Simulation summary

PBEsol gives Fr2Li2ZnHgSe4 (space group C222, no. 21) an effective mass of electrons of 0.14 mₑ.
PBEsol predicts that BaAgSi (space group Immm) has an electronic density of states near the Fermi level (within about 0.4 eV) of 0.624 states/eV per atom.
MACE-MPA-0 (machine-learned potential) gives the (110) facet of WAlO4 (space group C2/m, no. 12) (4.8-Å-thick slab) (remark: doubtful) a surface energy σ of 1.04 J m⁻².
vdW-DF-cx predicts that a (001) film of SrPd5Bi2 (about 12 Å thick (on the ordered crystal's own axes), with Pb for the outermost Bi) has a work function φ of 4.14 eV.
MS0 gives LaNiN (space group P42/mmc, no. 131) a formation energy of -0.85 eV per atom.
r²SCAN gives the point defect Rh_Ge in kesterite CZGeS (sublattice concentration 1/4) a substitution energy of 1.11 eV.
r²SCAN gives SrNiCu2 (space group R-3m, no. 166) an atomic volume of 19.0 Å^3/atom.
PBEsol+DMFT gives MnAu12Ag3 (space group P4/mmm, no. 123) a largest paramagnetic-state d-shell local moment at long times of 3.831 μB and a largest unscreened (instantaneous) d-shell local moment of 3.906 μB.
WC gives calcium titanate-type magnesium aluminium oxide a theoretical largest energy gap near the Fermi level of 5.123 eV and a theoretical E_gap (HOMO-LUMO) of 5.123 eV.
r²SCAN predicts that the (110) surface of Rb2TeO2F4 (space group C2/m) (5.2 Å film) has a conduction band minimum below the vacuum level of 1.66 eV.
HSE06 predicts that a two-dimensional structure of NbW2S3Te3 (space group Cm, no. 8) (number of layers: 2) (remark: doubtful) has a work function φ of 5.06 eV.
r²SCAN gives Cd5S2Te3 (space group Imm2, no. 44) a formation energy of -0.64 eV per atom.
r²SCAN predicts that the (11-20) facet of CaAu3Zn3 (space group P63/m, no. 176) (8.3-Å-thick slab) has an avg. NN distance rNN of 2.629 Å, a separation of the film's two opposite outermost atomic planes of 8.562 Å and a shortest interatomic distance of 2.475 Å.
HSE06 predicts that the (100) facet of Ti5Sn (space group Cmmm, no. 65) (6.0-Å-thick slab) (remark: doubtful: it includes the strain energy of another functional's geometry) has a surface energy σ of 1.85 J m⁻².
N12 gives the (110) facet of V3W6Cr2 (space group C2/m, no. 12) (12.7-Å-thick slab) an electronic density of states near the Fermi level (within about 0.2 eV) of 0.724 states/eV per atom.
HSE06 gives a neutral Te-on-Ga antisite in a sheet of InGaTe2 (36-atom cell) a theoretical largest energy gap near the Fermi level of 0.639 eV and a theoretical E_gap (HOMO-LUMO) of 0.000 eV.
r²SCAN predicts that the point defect Co_Au (site 4 of 4) in Au9CuIn2 (space group P4/mmm, no. 123) (sublattice concentration 1/18) has a unit-cell edge length a of 4.096 Å, a lattice parameter c of 12.47 Å, a mean dopant-site bond length (CN = 12) of 2.835 Å and a lattice volume change on a per-atom basis of -1.095 %.
r²SCAN gives the (0001) facet of TaSn2 (space group P6222, no. 180) (7.4-Å-thick slab) an avg. NN distance rNN of 2.844 Å, a separation of the film's two opposite outermost atomic planes of 5.332 Å and a shortest interatomic distance of 2.742 Å.
r²SCAN gives LaVO4 (space group I41/a) an atomic volume of 13.5 Å^3/atom. Measurements on LaVO4 (P21/c) find a volume of 13.90 Å³/atom (293 K, diffraction).
r²SCAN+rVV10 predicts that the point defect Ta_Mo in strontium molybdate(VI) (SrMoO4) (space group P21/c, no. 14) (sublattice concentration 1/4) has a substitution energy of 0.31 eV.
r²SCAN gives Ti3Ru3Ir2PtSn3 (space group Imm2, no. 44) a S-wave velocity of the polycrystalline material of 2.808 km s⁻¹ and a Debye temperature from elastic constants of 373.6 K.
r²SCANh predicts that beta′-MoO3 (space group P21/c) has a theoretical largest energy gap near the Fermi level of 2.662 eV and a theoretical E_gap (HOMO-LUMO) of 2.662 eV. When MoO3 (α, orthorhombic, Pnma) is measured, the optical gap is 3.1 eV (powder, 298 K, approximate, UV-Vis diffuse reflectance).
PBEsol gives Ta2W4Mo (space group Cm, no. 8) (remark: without LO-TO splitting) an ω_max(Γ) of 232 cm-1.
GW (G0W0 from r²SCAN) gives PbFCl-type bismuth(III) oxybromide a theoretical lowest direct bandgap of 3.888 eV. In the lab, it shows a smallest direct gap of 3.0 eV (293 K, optical absorption).